rev-vdW-DF2 predicts that AgCNO in Cmcm, no. 63 (remark: doubtful: it relaxed to a cell whose proportions differ from the given one's by over 8%) has a volume of 15 Å³/atom. rVV10 predicts that Cl₂HfSe₂ in P-1, no. 2 has a volume of 26 Å³/atom. r²SCAN gives ordered ZnS₀.₅Se₀.₅ in P3m1, no. 156 a volume of 21 Å³/atom. PET-OMat-S (machine-learned potential) gives layered perovskite O₄Sr₂V ((001) biaxial strain, ε = +3%) a volume of 14 Å³/atom. Measurements on unstrained O4Sr2V (I4/mmm) find a volume of 13.22 Å³/atom (diffraction). PBEsol gives ScTaO2 in R3m a volume of 11 Å³/atom. HSE06 gives BrFeNaO₆ in P312, no. 149 a volume of 12 Å³/atom. r²SCAN gives AlGa₂ in P4/mmm, no. 123 a volume of 18 Å³/atom. r2SCAN+D3(BJ)-ATM gives At₂HLu in P6₃/mmc, no. 194 a volume of 28 Å³/atom.